Computed values

## monoclinic In2Ge2O7
HSE06 hybrid DFT results
calculated direct gap Eg^dir: 3.90 eV
calculated SOC-corrected band gap: 3.87 eV
measured: band gap = 4.43 eV

## CaScBO4 [Pnma]
HSE06 hybrid DFT results
calculated direct gap Eg^dir: 6.23 eV

## Na2Sn2W3O12 [I213]
HSE06 hybrid DFT results
calculated direct gap Eg^dir: 4.24 eV
calculated SOC-corrected band gap: 4.03 eV

## TlBr2Cl [Pnna]
HSE06 hybrid DFT results
calculated direct gap Eg^dir: 2.26 eV
calculated SOC-corrected band gap: 2.14 eV

## Cs2MgBr2Cl2 [I4/mmm]
HSE06 hybrid DFT results
calculated direct gap Eg^dir: 5.57 eV

## KBaZrSbO6 [P4/nmm]
HSE06 hybrid DFT results
calculated direct gap Eg^dir: 5.05 eV

## Gd2Cr3O12 [Fddd]
HSE06 hybrid DFT results
calculated direct gap Eg^dir: 3.40 eV

## BaLaWReN6 [R3]
r2SCAN meta-GGA results
calculated direct gap Eg^dir: 1.24 eV

## SrAg2V4O12 [P4/nbm]
HSE06 hybrid DFT results
calculated direct gap Eg^dir: 3.32 eV
calculated SOC-corrected band gap: 3.29 eV

## CoAl2O4 [Fd-3m]
r²SCAN+U results
calculated direct gap Eg^dir: 4.11 eV
measured: CoAl2O4 (Fd-3m): band gap = 3.9 eV (powder, nanostructure, diffuse reflectance)

## LiSrGaN2 [P2_1/c]
r2SCAN meta-GGA results
calculated direct gap Eg^dir: 2.38 eV

## BaGd3YSi3O13 [P6_3]
HSE06 hybrid DFT results
calculated direct gap Eg^dir: 6.39 eV